First-principles data

Within PBEsol, Si7Ge3Sn4 (space group R3m) (+3% biaxial strain in the (10-10) plane) is found to have a c of 73.06 Å, a mass density of 4.178 g/cm^3, an average nearest-neighbour interatomic distance of 2.502 Å, a minimum first-shell coordination distance d_min of Ge of 2.439 Å, a longest Ge–neighbour distance in the first coordination sphere of 2.595 Å and a relative change in the (10-10) interplanar spacing of -2.018 %. ZnCdS2 (space group P3m1) (+3% biaxial strain in the (10-10) plane) was studied in PBEsol, where its c equals 20.18 Å, its mass density equals 4.448 g/cm^3, its average nearest-neighbour interatomic distance equals 2.408 Å, its minimum first-shell coordination distance d_min of Cd equals 2.509 Å, its longest Cd–neighbour distance in the first coordination sphere equals 2.556 Å and its relative change in the (10-10) interplanar spacing equals -2.914 %. Measurements on unstrained LaPd2Ga3 (P6/mmm) find a = 5.444, c = 4.276 Å (diffraction). Within r2SCAN, LaPd2Ga3 (space group P6/mmm) (+1.2% biaxial strain in the (10-10) plane) is found to have a c of 4.357 Å, a mass density of 8.349 g/cm^3, an average nearest-neighbour interatomic distance of 2.752 Å, a minimum first-shell coordination distance d_min of Pd of 2.675 Å, a longest Pd–neighbour distance in the first coordination sphere of 2.690 Å and a relative change in the (10-10) interplanar spacing of -0.948 %. GeSi3C3Sn (space group P3m1) (-0.5% uniaxial strain along [1-100]) was studied in PBEsol (remark: doubtful), where its c equals 11.47 Å and its minimum first-shell coordination distance d_min of Ge equals 2.286 Å. InBPAs (space group P3m1) was studied in PBE (remark: doubtful), where its c equals 25.27 Å. MoWO2S2 (space group P-6m2) (+2% biaxial strain in the (0001) plane) was studied in PBE+D3(BJ) (remark: doubtful), where its c equals 11.16 Å. Sc3Ga5BAl3N12 (space group P31m) (-3% biaxial strain in the (10-10) plane) was studied in r2SCAN, where its c equals 10.00 Å, its mass density equals 4.703 g/cm^3, its average nearest-neighbour interatomic distance equals 1.849 Å, its minimum first-shell coordination distance d_min of Ga equals 1.880 Å, its longest Ga–neighbour distance in the first coordination sphere equals 2.064 Å and its relative change in the (10-10) interplanar spacing equals 2.590 %. Within PBEsol, AlMg (space group R-3m) (remark: doubtful) is found to have a c of 14.62 Å.